DFT results

Task: estimate the r2SCAN result for ErCoAl (Amm2).
Answer: volume 17.2 Å^3/atom

Q: What does r2SCAN+rVV10 give for orthorhombic Ca₄N₂S (#62)?
A: The volume is 18.4 Å^3/atom.

Q: What does r2SCAN+U give for purpurite (manganese(III) phosphate)?
A: The volume is 11.5 Å^3/atom.

Q: What does r2SCAN+U give for tetragonal CaMn₂O₆Sn (#86)?
A: The volume is 11.1 Å^3/atom.

Q: What does r2SCAN give for tetragonal Au₄Ta (#87)?
A: The volume is 17.3 Å^3/atom.

Task: estimate the r2SCAN+U result for monoclinic Ca₃CoMnO₆ (#15).
Answer: volume 11.5 Å^3/atom
In the lab, Ca3CoMnO6 (R-3c) shows a volume of 11.58 Å³/atom (diffraction).

Q: What does r2SCAN give for hexagonal BBe₂Fe₃Nb₃ (#189)?
A: The volume is 11.8 Å^3/atom.

Q: What does HSE06 give for zircon (ZrSiO₄)?
A: The volume is 10.9 Å^3/atom.
Measurements on it find a volume of 10.91 Å³/atom (diffraction).

Task: estimate the optB86b-vdW result for Zr3Te2 (I4/mmm).
Answer: volume 25.1 Å^3/atom

Task: estimate the r2SCAN+rVV10 result for NaCaSiO3(OH) (P21).
Answer: volume 11.5 Å^3/atom
As measured, it has a volume of 11.62 Å³/atom (diffraction).

Q: What does r2SCAN give for Cu2MnSiTe4 (I-42m)?
A: The volume is 27.2 Å^3/atom.

Q: What does r2SCAN give for orthorhombic DyFe₁₀Re₂ (#71)?
A: The volume is 13.4 Å^3/atom.

Task: estimate the r2SCAN result for orthorhombic GaLa₂Ni (#38).
Answer: volume 25.9 Å^3/atom

Task: estimate the r2SCAN result for orthorhombic B₂Ti₂Zn (#65).
Answer: volume 11.1 Å^3/atom

Task: estimate the HSE06 result for rhombohedral FeMg₂O₆Pt (#146).
Answer: volume 10.3 Å^3/atom

Task: estimate the r2SCAN result for LuFe4B (P6/mmm).
Answer: volume 12.7 Å^3/atom

Task: estimate the r2SCAN result for rhombohedral Al₂Mg₃Se₆ (#146).
Answer: volume 26.5 Å^3/atom

Task: estimate the HSE06 result for TlY(BO3)2 (R-3).
Answer: volume 11.7 Å^3/atom

Task: estimate the r2SCAN+U result for rutile (titanium dioxide).
Answer: volume 10.4 Å^3/atom
In the lab, it shows a volume of 10.41 Å³/atom (diffraction).

Task: estimate the r2SCAN result for monoclinic Ca₇H₂₆Sr₆ (#12).
Answer: volume 15.0 Å^3/atom

Task: estimate the r2SCANh result for monoclinic CdO₃Zn₂ (#9).
Answer: volume 13.0 Å^3/atom

Q: What does r2SCAN give for tetragonal IrO₆Sc₂ (#136)?
A: The volume is 11.7 Å^3/atom.

Q: What does r2SCAN give for orthorhombic NbNiV (#38)?
A: The volume is 13.8 Å^3/atom.

Task: estimate the r2SCAN result for CuCrZrSe4 (Imma).
Answer: volume 21.9 Å^3/atom

Task: estimate the r2SCAN result for orthorhombic GaTaV (#74).
Answer: volume 15.2 Å^3/atom

Task: estimate the r2SCAN+U result for tetragonal FeO₆SbV (#102).
Answer: volume 10.6 Å^3/atom

Task: estimate the r2SCAN result for Zr4NbTe4 (I4/m).
Answer: volume 24.9 Å^3/atom

Q: What does r2SCAN+rVV10 give for rhombohedral Sr₃(AsO₄)₂ (strontium arsenate) (#166)?
A: The volume is 13.7 Å^3/atom.

Task: estimate the HSE06+D3 result for tetragonal Cu₂SiTe₄Zn (#82).
Answer: volume 25.5 Å^3/atom

Task: estimate the r2SCAN result for α-bismuth niobate.
Answer: volume 14.0 Å^3/atom
In experiments on it, the volume is 13.83 Å³/atom (diffraction).

Q: What does r2SCAN give for tetragonal NiO₆TeTi (#102)?
A: The volume is 10.7 Å^3/atom.

Q: What does r2SCAN give for trigonal Ag₂CaSe₂ (#164)?
A: The volume is 23.1 Å^3/atom.